Computed values

According to LDA, 2H-WS2 [P63/mmc] has a computed energy band gap of 0.96 eV. Measurements on it find a band gap of 1.49 eV (scanning tunnelling spectroscopy).

According to MEAM (force field), the (100) surface of Fe2CoNi [Pmma] (5.3 Å film) has a surface energy γ of 2.23 J/m2.